HISS predicts that the (110) surface of Sr5N2S2 (space group C2/m) (13.4 Å film) has an electron affinity of 2.0 eV.
Measurements on undoped Ge2SSe (alloy, Pnma) find a band gap of 1.38 eV (polarised absorption and photoreflectance). HSE06 predicts that a neutral missing Se atom (site 3 of 3) in trigonal Ge2SSe (space group P3m1) (simulation box of 48 atoms) has a calculated widest gap near the Fermi level of 0.481 eV and a calculated gap between filled and empty levels of 0.481 eV.
SCAN+rVV10 gives N incorporated on the O sublattice (site 1 of 3) in monoclinic K2S2O5 (space group P21/m) (substitution level 1/20) (remark: doubtful: it includes the strain energy of another functional's geometry) a substitution energy of 4.4 eV.
vdW-DF-C09 predicts that a neutral Te-on-Pb antisite defect (site 2 of 3) in monoclinic Pb5SnTe6 (space group P2/m) (24-atom supercell, referenced to the pure elements) (remark: doubtful: it includes the strain energy of another functional's geometry) has a defect formation energy of 1.8 eV.
OFR2 gives monoclinic Sc8P3S4 (space group C2/m) a density of states within about 0.4 eV of the Fermi level of 0.417 states/eV per atom.
PBEsol gives tetragonal Hf2Zr7TiZn10 (space group I4mm) an energy of formation of -0.3 eV per atom.
PBEsol predicts that orthorhombic LaPt2Au2 (space group Immm) has a volume of 20 Å³ per atom.
r2SCAN predicts that a neutral Nb vacancy (next to 5 Nb and 3 Ta) in Ta2Nb5 (space group C2/m) (28-atom cell) has a mean outward shift of the defect site's first shell of neighbours of -0.118 Å and a largest shift of a host atom of 0.174 Å.
PET-OMat-S (machine-learned potential) gives orthorhombic CoGaSn (space group Ima2) a volume of 17 Å³ per atom.
rev-vdW-DF2 predicts that orthorhombic Bi2S2Se (space group Immm) (remark: doubtful: it includes the strain energy of another functional's geometry) has an energy of formation of -0.4 eV per atom.
r2SCAN predicts that N incorporated on the Se sublattice in orthorhombic Pd3Se (space group Cmcm) (substitution level 1/8) has a substitution energy of 2.9 eV.
r2SCAN predicts that Ga substituting for Ni in a sheet of Sn2NiF6 (1 in 4) has a work function of 4.3 eV.
HISS predicts that the (110) facet of cubic Sc2IrCo (space group Fm-3m) (4.4 Å thick) has a net moment of 0.5 μB per atom.
HSE06 gives Si substituting for P in SrGeP2O8 (space group C2/c) (1 in 8) a lattice constant a of 16.38 Å, a lattice constant b of 5.105 Å, a lattice constant c of 8.002 Å, a mean distance from the doped site to its 4 nearest neighbours of 1.619 Å and a change in volume per atom of 0.570 %.
SOGGA11 predicts that a neutral missing N atom (site 3 of 8) in monoclinic In3GaN4 (space group Cm) (simulation box of 32 atoms) has a calculated widest gap near the Fermi level of 0.952 eV and a calculated gap between filled and empty levels of 0.000 eV.
sX-LDA gives a slab model of the (100) surface of TaAsO5 (around 10 Å in thickness, indices relative to the ordered structure's axes, outermost O exchanged for Se) a calculated band gap of 1.2 eV.
PBEsol+DMFT gives triclinic RhNi3Ag2 (space group P1) a largest lasting moment of a d shell in the paramagnet of 0.388 μB and a largest instantaneous moment of a d shell of 1.219 μB.
PET-MAD-S 1.6 (machine-learned potential) gives rhombohedral Ti6GaN (space group R-3) (remark: without LO-TO splitting) a top optical phonon of 604 cm⁻¹.
r²SCAN+rVV10 predicts that a nanosheet of rhombohedral Ni2TeSe3 (space group R-3m) (number of layers: 1) has an energy of formation of -0.2 eV per atom.
r2SCAN predicts that a (100) film of CaY2Zn2 (about 12 Å thick (on the ordered crystal's own axes), with Sc for the outermost Y) has a density of states within about 0.2 eV of the Fermi level of 1.018 states/eV per atom.
SOGGA gives Ti7VC2N6 (space group P1) a density of states within about 0.4 eV of the Fermi level of 0.405 states/eV per atom.
HSE06 gives Ru incorporated on the Ta sublattice in M'-gadolinium orthotantalate (substitution level 1/4) a calculated gap between filled and empty levels of 2.527 eV, a net spin moment of the cell of 31 μB and a largest spin moment on one atom of 6.944 μB.
r2SCAN gives orthorhombic V3RuRh4 (space group Amm2) a lattice constant a of 4.288 Å, a lattice constant b of 5.373 Å and a lattice constant c of 9.322 Å.
r2SCAN gives tetragonal Cd4ZrSc3Bi4 (space group I-42m) a density of states within about 0.4 eV of the Fermi level of 0.512 states/eV per atom and an energy of mixing from CdScBi and CdZrBi in the P4/nmm structure of 16.98 meV/atom.